How well do first-principles methods describe BeO (P42/mnm)?

Lattice constant c: calculated: HSE 2.678 Å; GGA-PBE 2.701 Å; r²SCAN 2.686 Å; GGA-PBEsol 2.69 Å | experiment: 2.74 Å (tetragonal, rutile-like, high-temperature phase, above 2050-2150 C); 2.47 Å (diffraction)
Lattice constant a: calculated: GGA-PBE 4.642 Å; r²SCAN 4.612 Å; GGA-PBEsol 4.614 Å; HSE 4.597 Å | experiment: 4.75 Å (β, high-temperature phase, prepared at 2100 C, X-ray diffraction)
Density: calculated: r2SCAN0 2.97 g/cm³; GGA-PBE 2.85 g/cm³; r²SCAN 2.92 g/cm³; HSE 2.935 g/cm³; GGA-PBEsol 2.901 g/cm³; r2SCAN+rVV10 2.92 g/cm³ | experiment: 2.69 g/cm³ (β, tetragonal, theoretical density, high-temperature phase)
Volume: calculated: r2SCAN+D3(BJ)-ATM 7.062 Å³/atom; BEEF-vdW 7.361 Å³/atom; r²SCAN 7.14 Å³/atom; r2SCAN0 6.99 Å³/atom; LDA 7.041 Å³/atom; SCAN 7.076 Å³/atom; SevenNet-0 (machine-learned potential) 7.263 Å³/atom; r2SCAN-L 7.161 Å³/atom; WC 7.277 Å³/atom; GGA-PBEsol 7.149 Å³/atom; rSCAN 7.081 Å³/atom; N12 7.042 Å³/atom; HSE 7.074 Å³/atom; MS0 7.09 Å³/atom | experiment: 6.97 Å³/atom (diffraction)